First-principles data

Formula  Space group  Method  Atomic volume [Å³ per atom]  measured
M'-YTaO4  -  DFT-r2SCAN  12  volume 12.21 Å³/atom (diffraction)
SnSi2As3  C2/m  optB86b-vdW  25  -
Ba8Nb7WO28  P1  DFT-r2SCAN  20  -
LaSb3Se6  P21/m  HSEsol  28  -